[RPBE//rev-vdW-DF2] m-hafnium oxide (remark: not checked against measurements): E_f = -3.3 eV per atom [experiment: formation enthalpy -1145 kJ/mol, or -3.955 eV/atom (298 K, Barin thermochemical tables)]
[r2SCAN] amorphous indium zinc oxide with an atomic In:Zn ratio of 1:2, interstitial H (charge 0; as H on metal; nearest metals Zn at 2.2 Å, In at 2.5 Å, In at 2.6 Å, In at 2.9 Å and Zn at 3.0 Å) (remark: not checked against measurements; a learned potential made the glass; the structure isn't a minimum in HSE06; this form is never the stable one in HSE06): rms width of the whole ESR spectrum from In, Ga and H hyperfine coupling = 26.1 mT, rms width of the whole ESR spectrum from In, Ga and H hyperfine coupling with the dominant nucleus omitted = 15.3 mT, fractional spin participation ratio in a supercell of approximately 160 atoms = 0.026
[r2SCAN] amorphous indium gallium oxide with an atomic In:Ga ratio of 3:1, In atom (bonded to 6 O; to 5 O without the defect; 2.64 Å from the defect) at an O vacancy (charge +2; the missing O was bonded to 3 In; nearest metals In at 2.3 Å, In at 2.5 Å, In at 2.6 Å, In at 2.6 Å and Ga at 3.5 Å) (remark: not checked against measurements; a learned potential made the glass; without the cell's charged background, about 0.2 eV higher per unit of positive charge; with the core hole its sign may differ): initial-state contribution to the In 1s binding energy shift from the average over In atoms in the defect-free film = -0.18 eV, initial-state ΔBE(In 1s) vs. the same atom without the defect = -0.19 eV
[transition-state theory on HSE06-D3(BJ)//r2SCAN+rVV10] otherwise H-passivated Si(001) 2×1 strained −3.0% in plane, reaction Cl* + H* → HCl(g) (recombinative desorption) at neighbouring atoms of two dimers in one row (Si-Cl and Si-H), 2.22 nm² cell (remark: r2SCAN+rVV10 missed its lab check on barriers; a state with two lone dangling bonds may have a lower, spin-polarized form; the products lie above the transition state; the saddle may be that of another motion): log10[k(400 °C)/s⁻¹] = -8.1, log10[k(600 °C)/s⁻¹] = -2.9, log10[k(800 °C)/s⁻¹] = 0.4, log10[k(1000 °C)/s⁻¹] = 2.7
[r2SCAN on r2SCAN+rVV10 geometries] clean (111) surface of iridium, reacted Si2H6 (split into H2Si2 (on Ir) and 4 × H (on Ir)), coverage 0.98 per nm² (remark: other products may be lower): work function (WF) of the surface with the adsorbed species = 4.61 eV
[scalar-relativistic LDA] isolated Si⁰–Si⁰ atom pair, lowest electronic state found, relative to the separate atoms (remark: not checked against measurements): potential energy of interaction with the atoms 1.5 Å apart = 3.276 eV, potential energy of interaction with the atoms 1.6 Å apart = 0.430 eV, potential energy of interaction with the atoms 1.8 Å apart = -2.503 eV, potential energy of interaction with the atoms 2 Å apart = -3.824 eV
[r2SCAN + Boltzmann transport with a constant mean free path] ZrIrSn (P-62c), r2SCAN structure (remark: not checked against measurements): transverse orbital magnetoresistance Δρ/ρ at Bλ = 100 T nm (averaged over three axes) = 1.3 %, transverse orbital magnetoresistance Δρ/ρ at Bλ = 1000 T nm (averaged over three axes) = 54 %, longitudinal orbital magnetoresistance Δρ/ρ at Bℓ = 100 T nm, averaged over three axes = 0.54 %, longitudinal orbital magnetoresistance Δρ/ρ at Bℓ = 1000 T nm, averaged over three axes = 19 %
[r2SCAN-D4//PBE0-D3(BJ)] gas-phase reaction InEt3 + NH3 → InEt2(NH2) + C2H6 (remark: not checked against measurements; the barrier from the reactants' complex may be much higher): one-step barrier height in enthalpy at 298 K with respect to the free reactants = 43.1 kJ mol⁻¹
[RPBE ΔSCF on r2SCAN+rVV10 geometries] clean (110) surface of molybdenum, S atom (in C2H5S; bonded to C, and to 3 Mo of the surface) of the adsorbed product of the step EtSH → SEt* + H* (EtSH dissociates at a bond to H), coverage 0.89 per nm² (remark: not checked against measurements; the product may have lower forms): core-level S 2p3/2 binding-energy shift (relative to S bonded to H and C in gaseous EtSH, after adding the adsorbate-free surface's work function) = -1.92 eV
[r2SCAN ΔSCF on r2SCAN+rVV10 geometries] OH-terminated amorphous SiO2 (4.1 OH nm⁻²), C atom (in a molecule with no bond to the surface; bonded to 3 H and C; one of 2 alike) of intact adsorbed 3-hexyne, coverage 0.69 per nm² (remark: its lab check passed, but had no case like this; one small patch, and a learned potential made the glass; the surface is metastable, as it has a lower form): C 1s XPS binding energy referred to the vacuum level of the surface before adsorption and calibrated to a single measured peak = 290.27 eV
[r2SCAN] a-InGaZnO4 model prepared by cooling at 3 K/ps, O atom (bonded to 1 In, 2 Ga and 1 Zn; 2.88 Å from the defect) at an O vacancy holding two H (charge +2; as one H on metal and a hydroxyl; the missing O was bonded to 3 In and 1 Zn; nearest metals In at 2.1 Å, In at 2.1 Å, In at 2.6 Å, Zn at 2.7 Å and Ga at 3.2 Å) (remark: such values missed their lab check; a learned potential made the glass): C_Q (e²qQ/h) of ¹⁷O = -2.01 MHz, η_Q = 0.31
[RPA@PBEsol//r2SCAN+rVV10] initially bare (110) surface of rutile TiO2 after exchanging 5.2 oxygen atoms per square nanometer for 2 bromine atoms apiece, reaction O(surface) + 2 HBr(g) → 2 Br(surface) + H2O(g), 1.15 nm² cell (remark: not checked against measurements; a rebuilt layer, which a real surface needn't reach; sensitive to the slab's thickness): coverage-averaged reaction energy, 0 → this coverage = -0.36 eV
[PBEsol ΔSCF on HSE06 geometries] SiO2 on relaxed Si0.5Ge0.5(001), O atom (bonded to 2 Si at 1.62 to 1.63 Å with an angle of 148°; 4.8 Å into the amorphous SiO2 from the interface) in a stack (remark: atoms' shifts narrowly missed their lab check; one small model of the interface; the alloy is an ordered stand-in): ΔE_B(O 1s) referenced to the average line position inside the a-SiO2 layer = 0.03 eV, O 1s BE shift due to initial-state effects, relative to the average BE inside the a-SiO2 layer = 0.16 eV, final-state contribution to the O 1s core-level shift relative to the mean line inside the amorphous SiO2 = -0.13 eV
[PBEsol + Boltzmann transport with a constant mean free path] tetragonal YCo2Si2 (I4/mmm, no. 139), r2SCAN structure (remark: the same calculation in r2SCAN missed its lab check): Hall carrier concentration n_H at 295 K (from the magnitude of the mean R_H) = 5.83 ×10²² cm⁻³, ratio of Hall mobility to mean free path (in nm) at 295 K = 0.776 cm²/Vs
[PBE0-D3(BJ)/SMD//B3LYP-D4 with 12 explicit outer waters] the aqueous equilibrium [Ga(H2O)6]³⁺ + C7H6N2 ⇌ [Ga(C7H6N2)(H2O)5]³⁺ + H2O, ligand, in any protonation state: benzimidazole (remark: the same calculation in ωB97M-V/SMD missed its lab check; the method's mean absolute error on like measurements is 2.2 log units): log K for binding at 25 °C = 2.7
[HSE06] wurtzite zinc oxide, Ar at an interstitial site (Ar_i), with the pure elements as reservoirs (remark: a lower state may be missing; not checked against measurements): midgap formation energy = 5.66 eV, favoured charge state with the Fermi energy at the middle of the band gap = 0.00 e, E_f(q = +1, E_F = E_VBM) = 5.02 eV, E_f(q = 0, E_F = E_VBM) = 5.66 eV
[HSE06] B-tantalum pentoxide, K at an interstitial site (K_i): distance between K and its nearest neighbor O in the +1 charge state = 2.22 Å, distance between K and its nearest neighbor O in the 0 charge state = 2.23 Å
[ωB97M-V//ωB97X-D3(BJ)] the gas-phase ion-pair formation e⁻ + AlMe3(NCMe) → AlMe3⁻ + MeCN⁺ + e⁻, NCMe: acetonitrile (remark: not checked against measurements): thermochemical threshold at 0 K = 12.76 eV
[HSE06 on r2SCAN geometries] amorphous multicomponent oxide with In, Ga and Zn cations in a mole ratio of 2:2:1, O atom (bonded to 3 In and 1 Ga; 3.75 Å from the defect) at interstitial H (charge +1; as a hydroxyl; nearest metals Ga at 2.4 Å, Zn at 2.6 Å, In at 2.7 Å, Ga at 2.8 Å and In at 2.9 Å) (remark: such values missed their lab check; a learned potential made the glass): C_Q (e²qQ/h) of ¹⁷O = -2.10 MHz
[PBEsol] Rh5 cluster adsorbed on the bare theta-TaN(0001) surface with Ta termination, lowest flat-lying form: shortest Rh-Rh internuclear distance in the cluster = 2.90 Å, shortest bond length to surface Ta = 2.45 Å, overall charge state of the cluster from Bader charge analysis = -3.84 e, cluster-projected net spin moment, Hirshfeld scheme = 0.0 Bohr magnetons, cluster adhesion energy referenced to the unrelaxed gas-phase cluster in its supported shape (positive means bound) = 30.47 eV
[ωB97M-V//ωB97X-D3(BJ)] Au(NH3)⁺ → Au⁺ + NH3 (gas phase) (remark: not checked against measurements): dissociation energy at 0 K = 2.76 eV
[r2SCAN+rVV10] clean Si(001)-(2×1) under −1.5% biaxial strain, reaction Sn (second layer) + Si (top layer) → Sn (top layer) + Si (second layer) (direct exchange between the top two layers; the two bonded atoms swap places directly, with no adatom or vacancy to help), 2.29 nm² cell (remark: not checked against measurements; a bare dimer is flat rather than buckled in some state): reaction energy, E(products) − E(reactants) = -0.48 eV, reaction energy to the product, at the best site found = -0.77 eV
[PBE0-D3(BJ)] gas-phase reaction Cu(nacnac)(vtms) → Cu(nacnac) + SiMe3(vinyl), nacnac: N,N'-dimethyl-2,4-pentanediiminato, vtms: vinyltrimethylsilane: minimum Cu-C distance to the leaving ligand in the reactant = 1.967 Å, longest Cu–C distance to the leaving group in the reactant = 1.985 Å, total WMBO to the leaving ligand = 0.78, Bader charge of the leaving ligand in the reactant = -0.16 e, vertical electronic dissociation energy (unrelaxed fragments) = 215 kJ mol⁻¹
[r2SCAN molecular dynamics] hexagonal silicon carbide (P6_3mc, no. 186), lattice C atom given an initial recoil energy, 4H polytype, on one of the polytype's inequivalent sites, bonded to 4 Si, 192-atom cell at 0 K, kicked about 3° off [11-20], 36° from pointing at a bonded neighbour, on a line that passes 0.2 Å from the C atom 3.1 Å ahead: maximum kinetic energy of any atom other than the PKA at a recoil energy of 11.9 eV = 1.9 eV, maximum kinetic energy of any atom other than the PKA at a recoil energy of 14.3 eV = 2.2 eV, maximum kinetic energy of any atom other than the PKA at a recoil energy of 17.2 eV = 2.6 eV, maximum kinetic energy of any atom other than the PKA at a recoil energy of 18.8 eV = 2.7 eV, maximum kinetic energy of any atom other than the PKA at a recoil energy of 20.6 eV = 2.9 eV